compound, space group, system, method, remark, result, observed
MgZnO₂, "Pmn2₁, orthorhombic", -2% axial strain in the [010] direction, PBE, -, cell parameter a 3.329 angstrom; b 5.560 angstrom; c-axis lattice parameter 5.271 angstrom; D_calc 4.142 g/cm³; average nearest-neighbor distance ⟨d_NN⟩ 1.985 angstrom; shortest O nearest-neighbour distance 1.980 angstrom, -
SnGeO4, Pmn21, +1.5% uniaxial strain along [100], PBEsol, -, cell parameter a 3.112 angstrom; b 9.185 angstrom; c-axis lattice parameter 4.551 angstrom; D_calc 6.519 g/cm³; average nearest-neighbor distance ⟨d_NN⟩ 1.941 angstrom; shortest Ge nearest-neighbour distance 1.873 angstrom, -
In3GaP2As2, Cm, +4.5% biaxial strain in the (001) plane, PBEsol, -, cell parameter a 14.40 angstrom; b 4.340 angstrom; c-axis lattice parameter 6.969 angstrom; D_calc 4.892 g/cm³; average nearest-neighbor distance ⟨d_NN⟩ 2.517 angstrom; shortest P nearest-neighbour distance 2.394 angstrom, -
InSn, P63/mmc, -0.5% biaxial strain in the (11-20) plane, PBEsol, -, cell parameter a 4.390 angstrom; c-axis lattice parameter 6.689 angstrom; D_calc 6.904 g/cm³; average nearest-neighbor distance ⟨d_NN⟩ 3.043 angstrom; shortest Sn nearest-neighbour distance 3.043 angstrom; first-shell Sn bond distance (max.) 3.044 angstrom, -
Hf₂ZrNbO₈, "Pmm2, orthorhombic", -1% axial strain in the [100] direction, PBEsol, -, cell parameter a 3.520 angstrom; b 3.576 angstrom; c-axis lattice parameter 10.20 angstrom; D_calc 8.650 g/cm³; average nearest-neighbor distance ⟨d_NN⟩ 2.053 angstrom; shortest Zr nearest-neighbour distance 2.062 angstrom, -
calcite-type GaBO₃, -, "(0001) biaxial strain, ε = +2.4%", r2SCAN, -, cell parameter a 4.692 angstrom; c-axis lattice parameter 13.96 angstrom; D_calc 4.811 g/cm³; average nearest-neighbor distance ⟨d_NN⟩ 1.517 angstrom; shortest Ga nearest-neighbour distance 2.025 angstrom; first-shell Ga bond distance (max.) 2.025 angstrom, "unstrained GaBO3 (R-3c): a = 4.566, c = 14.176 Å (100 K, diffraction)"
CaMnAsBr, Pmm2, -, PBEsol, not the ground state, cell parameter a 4.189 angstrom; b 5.349 angstrom; c-axis lattice parameter 4.192 angstrom; D_calc 4.417 g/cm³; average nearest-neighbor distance ⟨d_NN⟩ 2.680 angstrom, -
LaCoP₃, "C2/m, monoclinic", -, PBEsol, -, cell parameter a 9.787 angstrom; b 4.264 angstrom; c-axis lattice parameter 9.845 angstrom; D_calc 4.749 g/cm³; average nearest-neighbor distance ⟨d_NN⟩ 2.274 angstrom; β (conventional cell) 98.12 degrees, -
NbRuCo2, Pmm2, +1% uniaxial strain along [100], PBEsol, -, cell parameter a 3.722 angstrom; b 3.672 angstrom; c-axis lattice parameter 10.99 angstrom; D_calc 10.34 g/cm³; average nearest-neighbor distance ⟨d_NN⟩ 2.570 angstrom; shortest Nb nearest-neighbour distance 2.531 angstrom, -
SbAlO3, P4mm, at 0.5 GPa, rev-vdW-DF2, -, cell parameter a 3.589 angstrom; c-axis lattice parameter 4.459 angstrom; D_calc 5.689 g/cm³; average nearest-neighbor distance ⟨d_NN⟩ 1.910 angstrom; shortest O nearest-neighbour distance 1.767 angstrom; first-shell O bond distance (max.) 1.883 angstrom, -
MnRh, Pm-3m, -, PBEsol, -, cell parameter a 2.988 angstrom; D_calc 9.828 g/cm³; average nearest-neighbor distance ⟨d_NN⟩ 2.587 angstrom, "a = 3.051 Å (CsCl type (B2), X-ray diffraction)"
PdPt₃SiGe₃, "Pm, monoclinic", "(010) biaxial strain, ε = +1.6%", PBEsol, -, cell parameter a 5.784 angstrom; b 3.572 angstrom; c-axis lattice parameter 6.193 angstrom; D_calc 12.17 g/cm³; average nearest-neighbor distance ⟨d_NN⟩ 2.482 angstrom; shortest Pd nearest-neighbour distance 2.494 angstrom, -
In4TeSeS2, Pm, -1.5% biaxial strain in the (001) plane, PBEsol, -, cell parameter a 4.532 angstrom; b 4.050 angstrom; c-axis lattice parameter 11.06 angstrom; D_calc 5.973 g/cm³; average nearest-neighbor distance ⟨d_NN⟩ 2.605 angstrom; shortest Te nearest-neighbour distance 2.821 angstrom, -
Ba₂Mn₂Sb₂O, "P6₃/mmc, hexagonal", -, PBE, -, cell parameter a 4.743 angstrom; c-axis lattice parameter 20.11 angstrom; D_calc 5.459 g/cm³; average nearest-neighbor distance ⟨d_NN⟩ 2.573 angstrom; shortest O nearest-neighbour distance 2.013 angstrom; first-shell O bond distance (max.) 2.013 angstrom, "a = 4.71, c = 20.04 Å"
EuPt₄Ga₄, "P6₃/mmc, hexagonal", -, PBE+U, -, cell parameter a 4.331 angstrom; c-axis lattice parameter 21.19 angstrom, -
W2VCrN4, Pmm2, +2% uniaxial strain along [100], PBE, -, cell parameter a 2.861 angstrom; b 11.05 angstrom; c-axis lattice parameter 4.808 angstrom; D_calc 11.51 g/cm³; average nearest-neighbor distance ⟨d_NN⟩ 2.113 angstrom; shortest N nearest-neighbour distance 2.075 angstrom, -